Calculated properties

With HSE06, we obtain for wurtzite-derived beryllium silicon nitride a computed smallest direct band-gap energy E$_{g}$,dir of 6.66 eV and a crystallographic density D$_{x}$ of 3.26 g/cm³. As measured, it has a density of 3.24 g/cm³ (298 K, X-ray).
With r²SCAN, we obtain for the (100) surface plane of orthorhombic Ti$_{3}$CuGa$_{2}$ (Cmmm) a work function of 4.04 eV.
Calculations on monoclinic As$_{2}$TeSe$_{2}$ (C2/m) with the RPA on formation and cohesion (on r2SCAN's orbitals) yield a RPA atomization energy per atom of 2.60 eV per atom.
Calculations on rhombohedral potassium strontium sulfate (K$_{2}$Sr(SO$_{4}$)$_{2}$) (R-3m) with r²SCAN yield an average volume per atom of 13.8 A^3/atom.
With r²SCAN, we obtain for the (11-20) surface of ScNi5 (P6/mmm) a surface energy γ of 2.18 J m⁻².
With derived from G0W0@HSE06, we obtain for rhombohedral ordered Ga$_{0.5}$Al$_{0.5}$Sb (R3m) an E$_{g}$(G0W0) − E$_{g}$(HSE06) of 0.25 eV.
With HSE06, we obtain for orthorhombic KNaSe$_{3}$ (Cmc2$_{1}$) a computed energy band gap of 1.41 eV.
With r2SCAN+rVV10, we obtain for orthorhombic Sb$_{4}$S$_{5}$Cl$_{2}$ (Pnma) an average volume per atom of 25.9 A^3/atom. When Sb4S5Cl2 (Pnma) is measured, the volume is 25.54 Å³/atom (diffraction).
With r2SCAN+rVV10, we obtain for tetragonal BaAl$_{2}$Te$_{4}$ (P4/nbm) a total magnetic moment per atom of 0.00 Bohr magnetons per atom.
With r2SCAN+U, we obtain for scheelite-type lithium gadolinium double molybdate (I-4) a computed smallest direct band-gap energy E$_{g}$,dir of 3.64 eV.
With PBEsol+DMFT at 600 K with a fixed double counting, we obtain for V2MnGa (Immm) a magnetic-ion character at the poorer band edge in DMFT, set to 0 if gapless or if a wide band determines the gap of 0.00 %.
Calculations on ZrIrBi (F-43m) with HSE06 yield a computed energy band gap of 0.91 eV.
Calculations on the (001) surface plane of tetragonal Mg$_{2}$VO$_{4}$ (I4$_{1}$/amd) with r²SCAN yield a surface energy γ of 1.05 J m⁻².
Calculations on cubic gadolinium monoarsenide (GdAs) (Fm-3m) with r²SCAN (remark: the magnetic order is undecided) yield a largest local moment of 7.03 μB, a magnetization of 0.00 T, an absolute spin polarisation at the Fermi level of 0.00 % and an energy of the lowest non-ferromagnetic order relative to the ferromagnetic state of -4.3 meV per magnetic atom.
With r²SCAN, we obtain for the (11-24) surface of ScPd2B (P6222) a surface energy γ of 1.92 J m⁻².
Calculations on the (211) surface plane of orthorhombic YCoNi (Imma) with r²SCAN yield a surface energy γ of 1.57 J m⁻².
With r2SCAN+rVV10, we obtain for Li5AsSe4Cl2 (Amm2) a computed energy band gap of 1.29 eV.
Calculations on hexagonal arsenic(V) fluoride (AsF$_{5}$) (P6$_{3}$/mmc) with HSE06 yield a computed smallest direct band-gap energy E$_{g}$,dir of 7.55 eV.
Calculations on TiPo (P63/mmc) with r²SCAN yield a bulk modulus of 51 GPa.
Calculations on the (010) surface plane of FeB-type thorium monosilicide with r²SCAN yield a surface energy γ of 1.17 J m⁻².
With r²SCAN, we obtain for monoclinic dicalcium ruthenate (Ca$_{2}$RuO$_{4}$) (P2$_{1}$/c) a largest local moment of 1.12 μB, a magnetization of 0.27 T, an absolute spin polarisation at the Fermi level of 100 % and an energy of the lowest non-ferromagnetic order relative to the ferromagnetic state of 6 meV per magnetic atom. Experimentally, Ca2RuO4 (S-Pbca (insulating)) has an ordered moment of 1.3 μB (for Ru, neutron powder diffraction).
Calculations on Sc5Te2 (Cmcm) (no spin) with r²SCAN yield an average volume per atom of 23.0 A^3/atom.
Calculations on rhombohedral rubidium strontium fluoride (RbSrF$_{3}$) (R3c) with HSE06 yield a computed energy band gap of 8.29 eV.
Calculations on hexagonal YCdTl (P6$_{3}$mc) with the RPA on formation and cohesion (on r2SCAN's orbitals) yield a RPA atomization energy per atom of 2.89 eV per atom and a formation energy in the random phase approximation of -0.386 eV per atom.
With the RPA on formation and cohesion (on r2SCAN's orbitals), we obtain for monoclinic SrCa$_{3}$Hf$_{4}$O$_{12}$ (Pm) a RPA atomization energy per atom of 6.70 eV per atom and a formation energy in the random phase approximation of -3.65 eV per atom.
With r²SCAN, we obtain for cubic Cs$_{2}$TaCl$_{6}$ (Fm-3m) an average volume per atom of 31.5 A^3/atom. Experiment gives it a volume of 30.10 Å³/atom (200 K, diffraction).
With an optimally tuned hybrid (PBE-based), we obtain for Mg3HgS4 (P-43m) a tuned short-range Fock exchange fraction α of 32.9 % and a spread of the Wannier function used for tuning of 2.83 Å².
Calculations on rhombohedral ordered PbTe$_{0.5}$Se$_{0.5}$ (R-3m) with r2SCAN+rVV10 yield a formation energy per atom of -0.57 eV per atom.
With r²SCAN, we obtain for K2CaI4 (Pbam) a formation energy per atom of -1.78 eV per atom.
With HSE06, we obtain for orthorhombic AuGa (Pnma) a K$_{HSE06}$ of 99 GPa.
Calculations on cubic Mn$_{2}$RuSi (F-43m) with r²SCAN yield a modulus of rigidity (G) of 58 GPa and a Young's modulus of 155 GPa.
With r²SCAN, we obtain for orthorhombic Ba$_{2}$PaBi$_{3}$ (Fddd) a volume expansion upon N insertion of 0.0 %, an avg. E$_{bind}$ per interstitial N atom of 1.31 eV and an E$_{hull}$ of the N-filled phase (that phase excluded from the hull) of 276 meV/atom.